formula; space group; case; functional; remark; result; expt.
C49 HfGe2; -; -; LDA; -; "cell parameter a 3.745 Å; lattice parameter b 14.65 Å; unit cell dimension c 3.715 Å; D_calc 10.55 g/cm³; nearest-neighbor distance averaged over all atoms 2.643 Å; closest atom–atom distance 2.577 Å"; a = 3.793 Å (polycrystal, powder X-ray diffraction, on the paper's own axes)
HfMoN2; P-6m2; (11-20) surface, 7.3 Å film; PBEsol; -; work function Φ 4.10 eV; -
Pd6Si2Ge; #174; -; PET-OMat-S (machine-learned potential); -; enthalpy of formation -0.65 eV atom⁻¹; -
CoMgO2; #31; neutral cobalt on the magnesium site, 32 atoms per supercell, pure elements as reference; PBE; not the ground state; ΔEf 3.97 eV; -
Fe2YSi2; #139; (100) surface plane, 3.9 Å thin film; PBEsol; doubtful; "nearest-neighbor distance averaged over all atoms 2.358 Å; distance between the top and bottom atomic planes of the slab 2.662 Å; closest atom–atom distance 2.291 Å"; -
tetragonal HfO2; -; (100) surface plane, 7.1 Å thin film; MACE-MPA-0 (machine-learned potential); -; E_surf 0.97 J/m^2; -
TiHfN2; #10; neutral vacancy on the titanium sublattice (site 1 of 2), 24-atom simulation cell; r2SCAN+rVV10; -; density of states N(E) averaged over approximately EF ± 0.4 eV 0.320 states/eV per atom; -
LaNaTe2; #166; (10-10) surface plane, 6.6 Å thin film; r2SCAN; -; E_surf 0.58 J/m^2; -